First-principles data

Experiment gives unstrained CuNbO3 (C2/m) a band gap of 2.0 eV. According to DD-r2SCANH, the copper niobium oxide CuNbO₃ (C2/m) (+1.6% biaxial strain in the (001) plane) has a theoretical band gap Eg of 2.41 eV.
According to optB86b-vdW, Ga2Sb (P63/mmc) (+1.2% uniaxial strain along [0001]) has a theoretical band gap Eg of 0.00 eV.
At the r2SCAN meta-GGA level, Ba₂ScAsS₆ (Fm3̄m) shows a theoretical band gap Eg of 0.00 eV.
At the DD-r2SCANH level, Li₂Ga₂S₃Se (C2) (+2.25% shear strain between [001] and [010]) shows a theoretical band gap Eg of 4.66 eV.
According to DFT-LDA, the lutetium tantalum nitride LuTaN₂ (P6₃/mmc) has a theoretical band gap Eg of 0.00 eV.
According to DD-RSH-CAM, AlGaO2Cl2 (Pmm2) (on the lattice of AlInO2Cl2) has a theoretical band gap Eg of 7.22 eV.
At the DFT (PBEsol) level, BAl₂As₂Sb (Pm) shows a theoretical band gap Eg of 0.78 eV.
At the HSE06 hybrid DFT level, SnTiS₂Se₂ (P3m1) (at 2 GPa) shows a theoretical band gap Eg of 0.69 eV.
Experiment gives Ga0.5In0.5As (alloy, F-43m) a band gap of 0.72 eV (polycrystal, 300 K, direct, n = 5e16 to 2.5e18 cm-3, photoconductivity). According to HSE06 hybrid DFT, the indium gallium arsenide InGaAs₂ (Cmmm) has a theoretical band gap Eg of 0.74 eV.
At the DFT (PBEsol) level, the potassium copper oxide K₃CuO₂ (Ibam) shows a theoretical band gap Eg of 1.43 eV.
At the HISS level, the lead sulfide PbS₂ (R3̄m) (on the lattice of SnS2) shows a theoretical band gap Eg of 0.84 eV.
At the HSE06 hybrid DFT level, the Fe-Ni compound FeNi₄ (Immm) (+3% biaxial strain in the (100) plane) shows a theoretical band gap Eg of 0.00 eV.
At the HSE06 hybrid DFT level, InAlS3 (R3c) (-4.5% uniaxial strain along [0001]) shows a theoretical band gap Eg of 2.67 eV.
At the HISS level, Cd₃Zn₂Se₃Te₂ (Cm) shows a theoretical band gap Eg of 1.69 eV.
According to optB88-vdW, BSi2Sb (I-42d) has a theoretical band gap Eg of 0.00 eV.
In the lab, Al0.5In0.5P (alloy, F-43m) shows a smallest direct gap of 2.61 eV (film, 6e+17 carriers per cm³, p-type cladding layer in laser structure, photoreflectance). According to DSH, CuPt-ordered InAlP₂ (-1% biaxial strain in the (0001) plane) has a theoretical band gap Eg of 2.02 eV.
Measurements on Zn2SiO4 (willemite, R-3) find a band gap of 5.4 eV. At the PBEsol+D3(BJ) level, Zn₂SiO₄ (I4̄2d) shows a theoretical band gap Eg of 2.89 eV.
At the r2SCAN meta-GGA level, CrFe2Pd2 (I4/mmm) (at 3 GPa) (remark: doubtful) shows a theoretical band gap Eg of 0.00 eV.
According to HSE06 hybrid DFT, the barium titanium fluoride BaTiF₆ (R3̄m) (+2.4% uniaxial strain along [11-20]) has a theoretical band gap Eg of 6.72 eV.
According to HSE06 hybrid DFT, Cd₈SeTe₇ (P4̄m2) has a theoretical band gap Eg of 1.45 eV.
Experimentally, LiTaO3 (R3c) has a band gap of 4.7 eV. At the SCAN0 level, ferroelectric LiTaO₃ shows a theoretical band gap Eg of 6.42 eV.
According to BEEF-vdW, Ti₃Si₄C₇ (R3m) (+2% biaxial strain in the (10-10) plane) has a theoretical band gap Eg of 0.70 eV.
At the HSE06 hybrid DFT level, Au₂In₂SeS₃ (Cm) shows a theoretical band gap Eg of 2.85 eV.
According to HSE06 hybrid DFT, the barium nickel tin antimonide BaNiSnSb (Cmcm) has a theoretical band gap Eg of 0.00 eV.